First-principles data

Mg₆ZnS₂Se₅ [R3m]
functional: r2SCAN+SOC
theoretical band gap: 2.52 eV

wurtzite CdTe, shear strain of +1.5% between the [11-20] and [1-100] directions
functional: HSE06 hybrid DFT
remark: without LO-TO splitting
highest optical phonon frequency at Γ: 142 cm⁻¹
expt.: unstrained CdTe (F-43m): highest zone-centre phonon 141 cm⁻¹ (Raman scattering)

HfZr₂PbO₈ [I-42m], at a pressure of 10 GPa
functional: SevenNet-l3i5 (machine-learned potential)
V/N: 11.3 A^3/atom

LiAsSe₂ [R3m]
functional: HSE06 hybrid DFT
crystal density: 4.766 g cm⁻³
mean NN distance: 2.704 Å
lattice parameter along the a axis: 3.792 Å
c lattice constant: 20.12 Å
average Li-site bond length (6 nearest neighbors): 2.839 Å

La2PAs [R-3m]
functional: rMS-RPBEl
DOS within ~0.2 eV of E_F: 0.061 states/eV per atom

ZrSe₂ [R-3m], -1.5% isotropic strain within the (0001) plane
functional: rev-vdW-DF2
V/N: 25.5 A^3/atom

VRh₃Ga₂ [P4/mmm]
functional: DFT-LDA
remark: doubtful: it includes the strain energy of another functional's geometry
formation energy from the elements: -0.59 eV atom⁻¹

In₃Al₂P₅ [Imm2]
functional: PET-MAD-S 1.6+D3(BJ) (machine-learned potential)
bulk modulus K: 72 GPa

Au₃Ag₂In [P-6m2]
functional: GGA-PBEsol
theoretical band gap: 0.00 eV

MgLiCuZn [F-43m]
functional: HISS
lowest optical phonon frequency at Γ (imaginary shown as negative): 91.24 cm⁻¹

CsSnAlF₆ [P1]
functional: SG4
one-third of the trace of the high-frequency dielectric tensor: 2.429
orientationally averaged refractive index in the long-wavelength limit: 1.558

Rb₂CdF₂Cl₂ [I4/mmm]
functional: DFT-LDA
theoretical band gap: 3.48 eV